First-principles data

Calculations on Zn3MgS2Se2 (R3m) with HSE yield an enthalpy of formation of -1.06 eV/atom.
Calculations on YAP (AlYO3) with TASK yield a computed lowest direct bandgap of 7.150 eV.
With GGA-PBEsol, we obtain for RhPt2 (P-3m1) a near-Fermi-level density of states (DOS, window half-width ≈ 0.2 eV) of 1.810 states/eV per atom, a mean carrier speed at the Fermi energy of 3.714 10⁵ m/s, an unscreened plasma energy averaged over polarisation directions of 8.128 eV, a basal-plane Drude plasma energy ħω_p of 8.251 eV, a c-axis Drude plasma frequency of 7.876 eV and a bulk resistivity × MFP, directional mean of 3.599 10⁻¹⁶ Ω m².
With HSE, we obtain for NiGe (P4/nmm) (-4.5% biaxial strain in the (110) plane) a volume of 12.0 Å3/atom. When unstrained NiGe (Pnma) is measured, the volume is 13.40 Å³/atom (diffraction).
With MS2, we obtain for YZnGa (P63mc) (at 4 GPa) a near-Fermi-level density of states (DOS, window half-width ≈ 0.2 eV) of 0.177 states/eV per atom.
Calculations on 1T-HfSe2 (P-3m1) with r2SCAN+D3(BJ) yield a volume of 25.2 Å3/atom.
Calculations on CsLiCdS2 (I-4m2) with PBEsol on HSE06 bands with spin–orbit coupling yield a spherically averaged electron mobility μ_n (300 K) of 91.07 cm²/(V s), a μ_e in the basal plane at 300 K of 97.48 cm²/(V s) and a c-axis electron mobility at 300 K of 78.24 cm²/(V s).
With SevenNet-0 (machine-learned potential), we obtain for NbS (P-6m2) (+1% biaxial strain in the (10-10) plane) a volume of 16.0 Å3/atom. In experiments on unstrained NbS (P-6m2), the volume is 15.55 Å³/atom (diffraction).
With SevenNet-0 (machine-learned potential), we obtain for Al3IrTi2 (R-3m) a compression modulus of 138 GPa.
Calculations on ReRb2CsO4 (I-4) (+2.4% biaxial strain in the (001) plane) with MACE-MPA-0+D3(BJ) (machine-learned potential) yield a volume of 22.4 Å3/atom.
Calculations on alpha-AlF3 (R-3c) with r²SCAN yield a volume of 10.8 Å3/atom. Experimentally, it has a volume of 10.90 Å³/atom (diffraction).
Calculations on Hf2ZrSSe5 (P3m1) (-1% uniaxial strain along [11-20]) with r2SCAN+rVV10 yield a strain energy of 0.956 meV per atom and a uniaxial normal stress (compression negative) of -1.239 GPa.
With r²SCAN, we obtain for In2ScGaN4 (C2/m) an average nearest-neighbor distance at the 6-coordinate Ga site of 2.191 Å.
Calculations on AlB2N3 (P3m1) (-1% biaxial strain in the (11-20) plane) with PET-OMAD-S (machine-learned potential) yield a strain energy of 3.232 meV per atom and an average in-plane normal stress (+ tensile, − compressive) of -7.156 GPa.
With r²SCAN, we obtain for InKSe2 (P-3m1) (on the lattice of KScSe2) a static dielectric constant κ of 12.6.
With r²SCAN, we obtain for Zn2TiO4 (Fd-3m) an enthalpy of formation of -2.32 eV/atom. In experiments on it, the formation enthalpy is -1652.1 kJ/mol (spinel, 298.15 K).
Calculations on In2PSb (R3m) (at 1.5 GPa) with MACE-MPA-0 (machine-learned potential) yield a volume of 30.3 Å3/atom.
Calculations on InAuZr (P-6m2) with PET-OMAD-S (machine-learned potential) yield a volume of 19.7 Å3/atom.
Calculations on AgAuZr2 (I4/mmm) with PET-OMat-S (machine-learned potential) yield a volume of 19.7 Å3/atom.
Calculations on ZnCd2MgO4 (R3m) (+1.8% shear strain between [0001] and [11-20]) with HSE yield a computed lowest direct bandgap of 1.544 eV, a strain energy of 0.289 meV per atom and a shear component of the stress tensor of 0.366 GPa.
With SOGGA, we obtain for Ta2ZnAl (I4/mmm) a volume of 15.9 Å3/atom.
With LDA, we obtain for cubic antiperovskite Sr3GeO (Pm-3m) a volume of 24.0 Å3/atom. As measured, Sr3GeO (Pnma) has a volume of 25.73 Å³/atom (diffraction).
With r²SCAN, we obtain for BaMgB2O5 (C2) (+1% biaxial strain in the (100) plane) (remark: without LO-TO splitting) an ω_max(Γ) of 1371 cm-1.
With r²SCAN, we obtain for SnZnScMg (F-43m) an enthalpy of formation of -0.25 eV/atom.